{"compound": "Ag", "space_group": "Fm-3m", "method": "GGA-PBEsol", "volume [Å3/atom]": 16.6, "experiment": "volume 17.06 Å³/atom (diffraction)"}
{"compound": "IrSi2", "space_group": "Fm-3m, cubic", "method": "r²SCAN", "volume [Å3/atom]": 15.3}
{"compound": "ZrPbO3", "space_group": "P4mm, tetragonal", "method": "LDA", "volume [Å3/atom]": 14.1, "experiment": "ZrPbO3 (Pbam): volume 14.27 Å³/atom (100 K, diffraction)"}
{"compound": "WMoTe2Se2", "space_group": "Pm", "method": "PET-OMAD-S+D3(BJ) (machine-learned potential)", "volume [Å3/atom]": 21.0}
{"compound": "ordered CsCd0.5Hg0.5Br3", "space_group": "Fm-3m, cubic", "method": "r²SCAN", "volume [Å3/atom]": 34.7}
{"compound": "CuPt-ordered In0.5Ga0.5P", "space_group": "R3m, rhombohedral", "method": "PET-MAD-S 1.6 (machine-learned potential)", "volume [Å3/atom]": 23.0}
{"compound": "NbSTe", "space_group": "R3m", "method": "PBE+D3(BJ)", "volume [Å3/atom]": 21.6}
{"compound": "VNb2HfC4", "space_group": "R3m, rhombohedral", "method": "GGA-PBE", "volume [Å3/atom]": 11.0}
{"compound": "Mo2WSe6", "space_group": "Cm, monoclinic", "method": "PBE+D3(BJ)", "volume [Å3/atom]": 19.8}
{"compound": "CoFeCaAs2", "space_group": "I-4m2, tetragonal", "method": "GGA-PBE", "volume [Å3/atom]": 16.9}
{"compound": "Sn2GeSi3N8", "space_group": "Pm", "method": "GGA-PBEsol", "volume [Å3/atom]": 12.9}
{"compound": "Ga4AlAs3PSb", "space_group": "Cm", "method": "SevenNet-l3i5 (machine-learned potential)", "volume [Å3/atom]": 24.2}
{"compound": "Nb2TaZrHfN5", "space_group": "Imm2, orthorhombic", "method": "GGA-PBE", "volume [Å3/atom]": 11.2}
{"compound": "Cs6CuAgO2", "space_group": "P-6m2", "method": "r²SCAN", "volume [Å3/atom]": 40.2}
{"compound": "AlTlF4", "space_group": "P4/mmm, tetragonal", "method": "r²SCAN", "volume [Å3/atom]": 14.0, "experiment": "volume 14.36 Å³/atom (diffraction)"}
{"compound": "PtCo5", "space_group": "P2/m, monoclinic", "method": "PET-OMat-S (machine-learned potential)", "volume [Å3/atom]": 11.8}
{"compound": "spinel Sc2MgSe4", "space_group": "Fd-3m, cubic", "method": "PET-OMat-S (machine-learned potential)", "volume [Å3/atom]": 25.4}
{"compound": "ScBSO2", "space_group": "Cc, monoclinic", "method": "r²SCAN", "volume [Å3/atom]": 12.4}
{"compound": "sphalerite ZnTe", "method": "GGA-PBE", "volume [Å3/atom]": 29.3, "experiment": "volume 28.22 Å³/atom (diffraction)"}
{"compound": "InAlSc4N6", "space_group": "Pmmn, orthorhombic", "method": "GGA-PBE", "volume [Å3/atom]": 11.4}
{"compound": "Cd3TeSe2", "space_group": "Cm", "method": "PET-MAD-S 1.6 (machine-learned potential)", "volume [Å3/atom]": 30.9}
{"compound": "Mg3ZnCl8", "space_group": "P1", "method": "r²SCAN", "volume [Å3/atom]": 27.4}
{"compound": "TiHfN", "space_group": "Cmmm, orthorhombic", "method": "MACE-MPA-0 (machine-learned potential)", "volume [Å3/atom]": 14.0}
{"compound": "PbMg", "space_group": "Pmma, orthorhombic", "method": "EAM (force field)", "remark": "doubtful: it relaxed to a cell whose proportions differ from the given one's by over 8%", "volume [Å3/atom]": 25.7}